TlPt (P63/mmc) by RPBE (remark: on (10−10)) -> areal double-layer capacitance Cdl from DFT-RPBE 16.2 μF/cm², PZC (RPBE) -0.59 V
In2Ba2Sb3 (C2/m) by r²SCAN+rVV10 -> elongation of the Wulff shape 1.02, flatness of the crystal's equilibrium form 1.13, percentage area of the main crystallographic form in the equilibrium habit 14 %, mean surface energy of the equilibrium morphology 0.502 J/m^2, E_form (5 nm NP) -0.665 eV atom⁻¹, Wulff crystal sphericity 0.94
barium magnesium pyrophosphate (BaMgP2O7) (P21/c) by an estimate of Ce³⁺'s light (PBEsol ΔSCF and a learned potential's force constants) -> estimated ΔE_Stokes(Ce³⁺) 0.23 eV, est. emission FWHM per band (Ce³⁺ doublet, 300 K) 192 meV
Fe6AlGe (R-3m), (02-21) surface by r2SCAN -> surface energy γ 2.04 J/m^2
sodium zinc orthosilicate (Na2ZnSiO4) (Pc) by r²SCAN+rVV10 -> average volume per atom 12.3 A^3/atom [measured: volume = 12.51 Å³/atom (diffraction)]
Sb2AsSe (R-3m) by r²SCAN+rVV10 -> heat of formation 0.01 eV atom⁻¹
WTa16Cr15O88 (R3m) by r²SCAN+rVV10 -> density ρ 5.18 g/cc, energy relative to the most stable decomposition products 4 meV per atom, cohesive energy 6.13 eV atom⁻¹
Zn9Pt2Y (101) surface (I41/amd) by r2SCAN -> surface energy γ 1.26 J/m^2
Hg5Gd (Cmmm) by r2SCAN -> density ρ 13.29 g/cc, energy relative to the most stable decomposition products 10 meV per atom, cohesive energy 1.32 eV atom⁻¹, N(EF) 0.46 per eV per atom
Nb8Sr2O11 (I4/mmm) by r2SCAN -> average volume per atom 13.3 A^3/atom
Zr4AlN3 (P63/mmc) by r2SCAN -> minimum swap energy ΔE_swap over pairs of unlike atoms 3.20 eV
CdSiAsP (Cc) by G0W0@r²SCAN -> theoretical G0W0 band gap 1.92 eV
Heusler AlZrPd2 (Fm-3m), v(Pd)^{×}, Pd-rich by r2SCAN -> ΔEf 1.21 eV
AlMg2AgS4 (I-42m) by G0W0@r²SCAN -> theoretical G0W0 band gap 4.11 eV
Sc2YN3 (C2/m) by TASK -> theoretical energy difference ΔEg between the smallest direct and fundamental band gaps in TASK 0.73 eV
Al5Ge (Cmmm), (010) surface by r2SCAN -> surface energy γ 0.79 J/m^2